First-principles data

r²SCAN run on CuThSbSe [#14] finished: magnetic moment per atom = 0.00 μB per atom
r²SCAN+rVV10 run on TiScSbO₆ [#60] finished: magnetic moment per atom = 0.00 μB per atom
r²SCAN run on Ru₄VSi₃ [#229] finished: compression modulus = 284 GPa
r²SCAN run on AlRhMn₆ (011) surface [#38] finished: γ_surf = 1.64 J/m2
r²SCAN+rVV10 run on BaTe [Immm] finished: magnetic moment per atom = 0.00 μB per atom
r²SCAN+rVV10 run on CuHgPCl [P-1] finished: E_f = -0.40 eV atom⁻¹
the RPA on the volume (on r²SCAN's orbitals) run on AlPO4 [I-4] finished: V_RPA = 15.44 Å³/atom; vs experimental value: volume 12.94 Å³/atom (diffraction)
r²SCAN+U run on Fe₃Mg₈Cu₉Sb₄O₂₇ [#150] finished: compression modulus = 142 GPa
r²SCAN run on Y₅B [#63] (remark: the magnetic order is undecided) finished: maximum atomic magnetic moment μ_max = 0.41 μB, magnetisation μ0M = 0.20 T, absolute spin polarisation at the Fermi level = 3 %, lowest energy among non-FM spin configurations, referenced to FM = 0.0 meV per magnetic atom
r²SCAN+rVV10 run on Ga₂FeS₅ [#31] finished: volume per atom = 20.3 Å³/atom
r²SCAN run on GaMn₂ [#194] finished: E_f = -0.16 eV atom⁻¹
r²SCAN+U run on Mn₂CuO₃ [#8] finished: volume per atom = 12.2 Å³/atom
r²SCAN run on InZn₃Si [#147], non-spin-polarized finished: calculated band gap = 0.00 eV
r²SCAN+U run on Ni2SiO5 [Pm] finished: calculated band gap = 0.35 eV
r²SCAN run on CaCo2P2 [P4/nmm] finished: volume per atom = 13.9 Å³/atom
r²SCAN+rVV10 run on Re₃HSe₄ [#63] finished: magnetic moment per atom = 0.00 μB per atom